Calculated properties

formula  symmetry  case  experiment  method  remark  result
AuIrTi4  No. 123  cell parameters taken from Ti4IrCu  -  HSE06  -  lowest optical phonon at the zone centre (negative if imaginary) 81.46 cm⁻¹
Al2InScN4  No. 12  -  -  HISS  -  calculated smallest direct gap 3.923 eV; shear modulus (Hill average) 163.7 GPa; Young's modulus (Hill average) 403.3 GPa; Poisson's ratio (Hill average) 0.232; longitudinal speed of sound in a polycrystal 9.106 km/s; transverse speed of sound in a polycrystal 5.378 km/s
Ru7Al2  P-3m1  on the lattice of Fe7Al2  -  PBEsol  without LO-TO splitting  top optical phonon 481 cm⁻¹
Ir4YLa  No. 216  -  -  HSE06  doubtful: the average over energy may be far from the value at the Fermi level itself, and can even change the other way  density of states within about 0.2 eV of the Fermi level 0.356 states/eV per atom
1T-vanadium diselenide  -  -  a = 3.361, c = 6.101 Å (X-ray diffraction)  r2SCAN+D3(BJ)  -  lattice constant a 3.402 Å; lattice constant c 6.074 Å; density 5.696 g/cm³; mean distance to the nearest neighbour 2.489 Å; mean distance from Se to its 3 nearest neighbours 2.489 Å
silicon monosulfide (SiS)  No. 36  -  -  HSE06+D3(BJ)  -  calculated smallest direct gap 0.806 eV
Ti2ZrZn  P4mm  -  -  r²SCAN  -  density of states within about 0.2 eV of the Fermi level 1.016 states/eV per atom; mean Fermi velocity 2.614 10⁵ m/s; Drude plasma energy (mean over directions) 3.830 eV; Drude plasma energy (in the basal plane) 4.082 eV; Drude plasma energy (along c) 3.270 eV; resistivity times mean free path, ρλ (mean over directions) 11.20 10⁻¹⁶ Ω m²
BeAu2I3Br  Cm  -  -  r²SCAN  -  long-wavelength refractive index (mean over directions) 2.176
PdBa  No. 166  -  -  HSE06  -  calculated band gap 0.00 eV
ScLuAsTe  No. 160  -  -  LDA (VWN)  -  density of states within about 0.2 eV of the Fermi level 0.510 states/eV per atom; mean Fermi velocity 3.726 10⁵ m/s
Zn2AgAu2La  No. 164  cell parameters taken from SrAu2AgZn2  -  PBEsol  -  resistivity at 300 K 35.6 μΩ cm
trigonal selenium  -  uniaxial ε_[1-100] = +1.5%, ε⊥ = 0  unstrained Se (P3221): smallest direct gap 1.95 eV (at an unstated temperature)  r2SCAN+D3(BJ)  doubtful: it relaxed to a cell whose proportions differ from the given one's by over 8%  calculated smallest direct gap 1.332 eV